Crystal  Space group  experiment  Method  Remark  Result
PtNi₃Si₈  #166  -  LAK  -  computed band gap Eg 0.00 eV
Mo₄InSe₈  #216  -  DFT-r2SCAN  -  magnetic moment 0.08 Bohr magnetons per atom
α-tin monoxide  #129  a = 3.796 Å (litharge type (B10)), density 6.45 g/cm³ (tP4)  PBE+D3(BJ)  -  lattice constant a 3.837 angstrom; cell parameter along the c axis 4.758 angstrom; mass density 6.387 g/cc; average nearest-neighbor distance 2.241 angstrom; shortest bond length from Sn to its first coordination sphere 2.241 angstrom; distance from Sn to its farthest first-shell neighbor 2.241 angstrom
SnPb₅Si₂  #8  -  DFT-PBE  -  volume per atom 36.0 Å³ per atom
Re4S3Se2Te3  P3m1  -  PBE+D3(BJ)  -  ΔHf -0.08 eV per atom
Zn₄Te₃Se  #215  -  DFT (LDA)  -  lowest Γ-point phonon frequency excluding acoustic modes (imaginary reported as negative) 56.74 cm-1
MnO  R-3m  MnO (Fm-3m): volume 10.97 Å³/atom (diffraction)  rigid-ion Morse (force field)  doubtful  volume per atom 10.9 Å³ per atom
ilmenite-type silver antimonate  -  AgSbO3 (Fd-3m): volume 13.44 Å³/atom (298 K, diffraction)  SevenNet-0+D3(BJ) (machine-learned potential)  -  volume per atom 13.9 Å³ per atom